tetragonal In5CoTh (P4/mmm) by r²SCAN -> mass density 8.82 g cm⁻³, formation energy ΔEcp relative to the most competing phases 12 meV per atom, cohesive energy per atom 3.49 eV/atom, electronic density of states at the Fermi level N(EF) 0.57 per eV per atom
Th2RhAu (P21/m) by r2SCAN with the coupling to phonons -> electronic heat capacity coefficient γel (r2SCAN functional) 11.27 mJ/(mol K²)
hexagonal Pb2PdZr6 (P-62m) by r²SCAN -> E_f -0.38 eV/atom
trigonal Mn2SrSb2 (P-3m1) by r2SCAN+rVV10 -> conduction-band effective mass 0.78 m_0
tetragonal AlLiPo2 (P-4m2) by r2SCAN+rVV10 -> magnetic moment 0.00 Bohr magnetons per atom
rhombohedral AlAuO2 (R-3m) by HSE06 -> calculated band-gap energy 1.73 eV
rhombohedral PbInPd3Se2 (R-3m) by r²SCAN -> E_f -0.47 eV/atom
monoclinic ZrBr2Cl2 (P2/c) by the Bethe-Salpeter equation (on r2SCAN's bands) -> total oscillator strength per unit volume of the lowest-energy bright exciton 0.12 per nm³, energy of the lowest singlet exciton relative to the lowest triplet 237.3 meV, first bright exciton's oscillator strength in its most strongly absorbed polarisation 0.4 per nm³, BSE binding energy of the lowest singlet exciton 1.662 eV, splitting between the lowest singlet and the lowest bright exciton 525 meV
orthorhombic GaCuK2P2 (Ibam) by r2SCAN+rVV10 -> E_f -0.45 eV/atom
rhombohedral Ir7Rh2C (R3m) by time-dependent r2SCAN -> TDDFT principal electron energy-loss peak position 33.7 eV
Ti3SnC2 (P-3m1) by r²SCAN -> E_f -0.86 eV/atom
hexagonal PtLi (P-6m2) by r²SCAN -> smallest principal value of the phonon-limited resistivity tensor at room temperature 3.25 μΩ cm, ratio of the largest to the smallest principal resistivity 3.60, phonon-limited resistivity at 77 K from the Ziman formula (r2SCAN) 0.72 μΩ cm, temperature coefficient of the phonon-limited resistivity at room temperature in r2SCAN 0.362 % per K, Drude mean free time of electrons at room temperature from the r2SCAN functional 23.0 fs, ħω_p (r²SCAN) 7.05 eV
ZrIrSb (F-43m) by r²SCAN -> electron density-of-states effective mass 0.95 m_0, electron effective mass in the lightest direction 0.44 m_0, heaviest principal electron mass 0.44 m_0, vertical energy gap from the conduction band edge to the next band up 0.19 eV, hole DOS mass 2.16 m_0, effective hole mass mh* along the direction of smallest mass 0.59 m_0
orthorhombic Mo3Se2S4 (Cmcm) by r2SCAN+rVV10 -> calculated Kane energy parameter of the lowest vertical band-to-band transition 0.01 eV
O3-VLiO2 by a learned potential, quasi-harmonic to first order, on a structure that the potential relaxed and DFT didn't -> αL (directional avg., 300 K, ML potential) 17.6 ppm/K, MLIP-predicted mode-averaged Gruneisen parameter at room temperature 1.78, thermal pressure coefficient αK_T at room temperature (MLIP) 6.41 MPa/K, lattice thermal expansion coefficient (1/a)(da/dT) at room temperature with an ML potential 17.7 ppm/K, linear thermal expansion coefficient along the b axis at room temperature from a machine-learned potential 17.7 ppm/K, MLIP-predicted c-axis CTE at room temperature 17.4 ppm/K
tetragonal NiNaTe (P4/nmm) by r2SCAN+rVV10 -> maximum local moment m_max 0.71 Bohr magnetons, saturation magnetization 0.00 T, absolute value of the spin polarization at EF 0.0 %, energetic preference for ferromagnetism over the lowest-lying alternative ordering -4.9 meV per magnetic atom
tetragonal FeSe (P4/nmm) by r²SCAN (remark: or more) -> mh* along the heaviest direction 50 m_0
RhBr3 (C2/m) by r2SCAN+rVV10 -> mh* along the heaviest direction 3.11 m_0, energy separation to the next band at the valence band maximum 0.41 eV, closest approach in energy of the next band to the lowest conduction band in the vicinity of the CBM 0.04 eV, minimum energy spacing between the highest and second-highest valence bands near the band edge 0.15 eV, smallest principal electron effective mass in the layer plane 1.95 m_0, in-plane electron mass anisotropy m*_max/m*_min 1.0
cubic LaB6 (Pm-3m) by r²SCAN -> highest Γ-point phonon frequency without LO–TO splitting 1256 cm^-1, lowest optical phonon frequency 191 cm^-1, RMS phonon frequency 680 cm^-1; vs experiment: highest zone-centre phonon = 1234 cm⁻¹ (powder, Raman scattering)
trigonal MgTb4O4Cl6 (P-3m1), temperature: 300 by Boltzmann equation in r2SCAN+rVV10 -> average lattice thermal conductivity at room temperature from the Boltzmann transport equation with r2SCAN 10.24 W/m·K, lattice contribution to the thermal conductivity along the least conducting axis at room temperature, calculated by solving the BTE with the r²SCAN functional 0.67 W/m·K, r2SCAN Boltzmann-transport lattice thermal conductivity anisotropy (highest/lowest direction) at room temperature 22.43, mean relative phonon linewidth at room temperature (BTE, r2SCAN) 1.6 %, off-diagonal fraction κOD/κL at room temperature (BTE, r2SCAN) 1 %
monoclinic ThAl2CaO6 (P21/m) by r²SCAN -> V/N 10.5 Å^3/atom
rhombohedral BiLiTe2 (R-3m) by r²SCAN -> mh* along the heaviest direction 0.72 m_0, energy separation to the next band at the valence band maximum 0.55 eV, closest approach in energy of the next band to the lowest conduction band in the vicinity of the CBM 0.29 eV, minimum energy spacing between the highest and second-highest valence bands near the band edge 0.40 eV, Nv*K* (electrons, r2SCAN) 3.9
Cs2CuSbCl6 (Fm-3m) by r2SCAN+rVV10 -> mass density 4.02 g cm⁻³, formation energy ΔEcp relative to the most competing phases 17 meV per atom, cohesive energy per atom 3.20 eV/atom
Pr2ScIrO6 (P21/c) by r²SCAN (remark: 4f moments left out) -> magnetic moment 0.00 Bohr magnetons per atom
hexagonal SnCu2Li (P63/mmc) by r2SCAN+rVV10 -> intraband plasma frequency maximised over crystal directions 6.21 eV, plasma frequency anisotropy (ωp,max − ωp,min) 0.18 eV
orthorhombic NiSc2B2 (Cmmm) by r²SCAN -> magnetic moment 0.00 Bohr magnetons per atom
trigonal Au3CsTe2 (P-3m1) by r²SCAN -> ε(0) 10.9
tetragonal RhMg2Ge2 (P4/mbm) by r²SCAN -> calculated band-gap energy 0.00 eV
hexagonal BiK3 (P63/mmc) by r2SCAN+rVV10 -> mass density 3.07 g cm⁻³, formation energy ΔEcp relative to the most competing phases -112 meV per atom, cohesive energy per atom 1.84 eV/atom; vs experiment: density = 2.98 g/cm³
Na2LiTe3 (Cmcm) by a learned potential, which relaxed it where DFT didn't -> equilibrium volume predicted by a machine-learned interatomic potential 29.44 Å^3/atom, energy of formation from structural optimisation using only a machine-learning force field -0.793 eV/atom, E_hull (ML potential only, no DFT relaxation) 90 meV per atom
tetragonal TaSc4N5 (I4/m) by r²SCAN -> magnetic moment 0.00 Bohr magnetons per atom
Bi2InAlSe5 (R3m) by optB86b-vdW -> magnetic moment 0.00 Bohr magnetons per atom